Calculated properties

formula, space group, case, functional, remark, highest optical phonon frequency at Γ [cm-1], experiment
orthorhombic V2O5, "Pmmn, no. 59", -, r²SCAN, without LO-TO splitting, 1055, "highest zone-centre phonon 996 cm⁻¹ (layered V2O5 (PDF 41-1426), powder, operando Raman spectroscopy)"
KGeO2H, "Cmcm, no. 63", -, GGA-PBEsol, without LO-TO splitting, 1987, -
MoZn2Al, "P4/mmm, no. 123", shear strain of +3% between the [100] and [001] directions, PET-OMAD-S (machine-learned potential), without LO-TO splitting, 339, -
BeZn3Te4, "P-43m, no. 215", ε_biax = +1.5% in the (001) plane, r²SCAN, without LO-TO splitting, 401, -
Li2NaAuO, "P4/mmm, no. 123", -, GGA-PBEsol, doubtful: two programs disagree under PBEsol; without LO-TO splitting, 452, -
Li2TaBiO6, R3, -, r²SCAN, without LO-TO splitting, 792, -
LaNi2SbC, "Cmcm, no. 63", -, GGA-PBEsol, without LO-TO splitting, 878, -
In5PAs2Sb2, "Imm2, no. 44", shear strain of +2.4% between the [100] and [001] directions, GGA-PBEsol, without LO-TO splitting, 305, -
Al5P2As3, I-4m2, at 1.5 GPa, r²SCAN, without LO-TO splitting, 459, -
CsCdTlCl6, P312, -, GGA-PBEsol, without LO-TO splitting, 242, -
BaHgIn3, "I-4m2, no. 119", -, HISS, without LO-TO splitting, 159, -
TiAs2S6, "R3, no. 146", ε_biax = -0.75% in the (0001) plane, HSE06+D3, without LO-TO splitting, 432, -
SrPbWMoO8, "I-4, no. 82", -, PET-OMat-S (machine-learned potential), without LO-TO splitting, 859, -
RbH, "Pm-3m, no. 221", -, SevenNet-l3i5+D3(BJ) (machine-learned potential), without LO-TO splitting, 336, -
Na2MgSnSe4, "I-4, no. 82", -, GGA-PBEsol, without LO-TO splitting, 300, -
orthorhombic NiGe, Pnma, "+2% uniaxial strain along [001], other dimensions held", GGA-PBEsol, without LO-TO splitting, 272, -
CoGe2, "Fm-3m, no. 225", fixed CoSi2 cell, GGA-PBEsol, without LO-TO splitting, 312, -
CsNO2, "Imm2, no. 44", -, GAM, without LO-TO splitting, 1372, -
ZrSnPtS6, "P3m1, no. 156", -, optPBE-vdW, without LO-TO splitting, 346, -
Y4Au3Li, "P4/mmm, no. 123", ε_biax = +1.2% in the (001) plane, GGA-PBEsol, without LO-TO splitting, 326, -
2H-InAs, -, "ε_[0001] = +1.6%, uniaxial", GFN1-xTB (tight binding), without LO-TO splitting, 230, "InAs (P63mc): highest zone-centre phonon 217.2 cm⁻¹ (nanostructure, 78 K, Raman scattering)"
Lu2CN2O2, "P6_3/mmc, no. 194", -, PET-MAD-S 1.6 (machine-learned potential), without LO-TO splitting, 2141, -
Au2ZnSiTe4, "I-42m, no. 121", -, vdW-DF3-opt2, without LO-TO splitting, 317, -
AlIn3N4, "P-43m, no. 215", -, GGA-PBEsol, without LO-TO splitting, 631, -